Simulation summary

PET-OMAD-S (machine-learned potential) gives In3AlAs2Sb2 (space group P3m1) (+1% uniaxial strain along [0001]) a volume of 30 Å³/atom.
PBEsol+D3 gives Pb2CdI6 (space group P-31m, trigonal) (under 6 GPa pressure) a volume of 31 Å³/atom.
WC predicts that BaZnBiF (space group P4/nmm, tetragonal) has a volume of 24 Å³/atom.
PET-OMat-S (machine-learned potential) gives Ba2TlTaO6 (space group Fm-3m, cubic) (under uniaxial strain of -1.6% in the [001] direction) a volume of 15 Å³/atom.
DFT-PBEsol predicts that LiMgH3 (space group R3c) has a volume of 9 Å³/atom.
r²SCAN+rVV10 gives TiWS2Te2 (space group P-6m2, hexagonal) (under uniaxial strain of +2% in the [11-20] direction) a volume of 23 Å³/atom.
r²SCAN+rVV10 gives RhCu3Al4 (space group P4/mmm) a volume of 13 Å³/atom.
r²SCAN+rVV10 predicts that MoO2F2 (molybdenum dioxydifluoride) (space group Pmc2_1, orthorhombic) has a volume of 20 Å³/atom.
DFT-PBEsol gives MgAlAsO (space group Pca21) a volume of 17 Å³/atom.
SCAN+rVV10 predicts that GeTe2 (space group P-3m1) has a volume of 27 Å³/atom.
OFR2 gives Mo2Cr3Fe (space group R-3m, rhombohedral) (under uniaxial strain of +1.5% in the [11-20] direction) a volume of 12 Å³/atom.
As measured, CaGeO3 (Pnma) has a volume of 10.32 Å³/atom (diffraction). DFT-HSE06 predicts that CaGeO3 (calcium metagermanate) (space group R-3, rhombohedral) has a volume of 12 Å³/atom.
PET-OMAD-S (machine-learned potential) gives Al3Si (space group Pm-3m) a volume of 15 Å³/atom.
N12 gives Ta3W2Mo (space group Cmmm, orthorhombic) a volume of 17 Å³/atom.
r²SCAN+D3(BJ) predicts that CaSnSeO6 (space group P312, trigonal) has a volume of 12 Å³/atom.
Measurements on PtSn2 (Fm-3m) find a volume of 22.25 Å³/atom (diffraction). optB88-vdW predicts that fluorite-type PtSn2 (space group Fm-3m, cubic) has a volume of 24 Å³/atom.